Q: What does GGA-PBE give for a sheet of BiSbTe3?
A: The theoretical bandgap is 0.77 eV.

In experiments on PbO (P4/nmm), the band gap is 1.8 eV (tetragonal alpha-PbO (litharge), single crystal, reflectivity).
Q: What does PBE0@PBE give for alpha-PbO in P4/nmm?
A: The theoretical bandgap is 2.70 eV.

Experiment gives SnSe (alpha phase monolayer, staggered black-phosphorus type, Pnma) a band gap of 2.12 eV (monolayer, film, 4.2 K, scanning tunneling spectroscopy).
Q: What does rev-vdW-DF2 give for a freestanding sheet of orthorhombic SnSe in Pnma, #62 (1L)?
A: The theoretical bandgap is 0.93 eV.

Experimentally, bulk ZnO (wurtzite, P63mc) has a band gap of 3.2 eV.
Task: estimate the HSE06@PBE result for the (11-20) surface of wurtzite ZnO in P63mc (9.9 Å film).
Answer: theoretical bandgap 2.85 eV

Q: What does MS2 give for ordered CdSe0.5Te0.5 (11-20) in P3m1, #156 (slab thickness = 4.5 Å)?
A: The theoretical bandgap is 2.38 eV.

Q: What does HSE give for InAlO3 in R3c, #161?
A: The theoretical bandgap is 3.87 eV.

When KSrCO3F (P-6m2) is measured, the optical gap is 6.36 eV (single crystal, UV transmission cut-off wavelength).
Task: estimate the PBE+D3(BJ) result for KSrCO3F in P-6m2, #187.
Answer: theoretical bandgap 4.17 eV

Task: estimate the HSE result for Ga3PAsSb (11-20) in P3m1, #156 (slab thickness = 8.1 Å).
Answer: theoretical bandgap 1.48 eV